DFT results

| compound | space group | case | functional | remark | result | experimental value |
|---|---|---|---|---|---|---|
| Ca3AsBr3 | Pm-3m | - | DFT (r2SCAN) | - | lattice constant a 5.928 Å; D_calc 3.466 g cm⁻³; mean NN distance 2.964 Å | a = 5.91 Å |
| GeRu | Pm-3m | - | DFT (PBEsol) | - | density of states N(E) averaged over approximately EF ± 0.4 eV 0.239 states/eV per atom; isotropic shear modulus μ (Hill approximation) 82.82 GPa; Young's modulus E in the Hill approximation 222.5 GPa; stiffness matrix element C11 434.0 GPa; stiffness matrix element C12 137.7 GPa; stiffness matrix element C44 54.94 GPa | - |
| Br6Ca2Sr | P-62m | - | DFT (PBEsol) | doubtful | directionally averaged hole effective mass (harmonic mean) 0.805 m_0 | - |
| Sc2ZrN | Immm | - | BEEF-vdW | - | average volume per atom 18.4 Å³ per atom | - |
| AsB5N4 | I-4 | - | DFT (PBEsol) | - | computed band-gap energy 2.89 eV | - |
| Br2I2MoO | C2/m | - | DFT-LDA | - | density of states N(E) averaged over approximately EF ± 0.2 eV 0.317 states/eV per atom | - |
| Sc2TiZnN | P4/mmm | - | DFT (r2SCAN) | - | lattice constant a 4.356 Å; cell length c 4.136 Å; D_calc 4.594 g cm⁻³; mean NN distance 2.299 Å | - |
| Ba3Bi4Cs4Sr | I-42m | - | hybrid DFT (HSE06) | - | computed band-gap energy 1.07 eV | - |
| CoCrFe4 | F-43m | - | DFT (PBEsol) | doubtful; without LO-TO splitting | top zone-centre optical mode 443 cm^-1 | - |
| Sr4Zn | I4/mmm | - | DFT-LDA | - | density of states N(E) averaged over approximately EF ± 0.2 eV 0.948 states/eV per atom | - |
| AlMo | P63/mmc | - | MS2 | - | density of states N(E) averaged over approximately EF ± 0.2 eV 0.618 states/eV per atom; mean Fermi speed 6.138 10⁵ m/s | - |
| Mg2CdZnO4 | P-4m2 | at 4 GPa | DFT (r2SCAN) | - | average volume per atom 12.5 Å³ per atom | - |
| CdMgSb4Si2 | I-4 | - | DFT (PBEsol) | - | stiffness matrix element C33 61.72 GPa; stiffness matrix element C44 29.29 GPa; maximum phonon frequency at Γ (simulation cell) 333.4 cm^-1; Poisson's ratio (Hill) 0.308; vL (polycrystal) 4.048 km s⁻¹; isotropic aggregate VS 2.131 km s⁻¹ | - |
| Ge3PbSi3Sn | Pm | - | DFT (PBEsol) | - | vL (polycrystal) 4.588 km s⁻¹; isotropic aggregate VS 2.642 km s⁻¹; Debye temperature ΘD from the average sound velocity 299.6 K | - |
| AlNi3SrZn | P2/m | - | HSE12s+SOC | - | average volume per atom 15.9 Å³ per atom | - |
| Ga3BP4 | P-4m2 | +2.25% biaxial strain in the (001) plane | DFT (r2SCAN) | - | average volume per atom 18.4 Å³ per atom | - |
| C2CuSnZr4 | P-6m2 | - | hybrid DFT (HSE06) | doubtful: it includes the strain energy of another functional's geometry | formation energy from the elements -0.69 eV per atom | - |
| AlGaN4Sc2 | C2/m | - | DFT (r2SCAN) | - | lattice constant a 10.04 Å; cell parameter along the b axis 3.080 Å; cell length c 5.335 Å; D_calc 4.964 g cm⁻³; mean NN distance 2.128 Å; conventional unit cell angle β 100.3 deg | - |
| Cd4S2SeTe | I-42m | - | DFT (PBEsol) | doubtful | static dielectric constant ε0 11.3 | - |
| NiSiTa | F-43m | (001) biaxial strain, ε = +1% | r2SCAN+rVV10 | - | (ρλ)_ab 9.435 10⁻¹⁶ Ω m²; ρλ along the c-axis 9.489 10⁻¹⁶ Ω m²; E_strain 2.791 meV atom⁻¹; mean in-plane stress (negative in compression) 2.999 GPa | - |
| CaInLa2O | P4/mmm | - | hybrid DFT (HSE06) | - | computed band-gap energy 0.00 eV | - |
| ordered Ba0.5Ca0.5Se | P63/mmc | - | hybrid DFT (HSE06) | - | computed lowest direct bandgap 3.358 eV | - |
| AgAuHf8Ir2 | I4/mmm | - | DFT (r2SCAN) | - | density of states N(E) averaged over approximately EF ± 0.4 eV 0.534 states/eV per atom; maximum phonon frequency at Γ (simulation cell) 176.9 cm^-1; alloy formation enthalpy from the P4/mmm parent compounds Hf4IrAu and Hf4IrAg -1.971 meV atom⁻¹ | - |
| wurtzite BP | - | - | SOGGA11 | - | lowest zone-center optical phonon frequency (negative if imaginary) 200.6 cm^-1; direction-averaged optical dielectric constant 9.530; isotropically averaged refractive index n(λ → ∞) 3.087; birefringence Δn (ne − no) 0.081 | BP (F-43m): electronic permittivity 7.8 (300 K), refractive index 3.3 (at 496 nm, 298 K, Brewster angle) |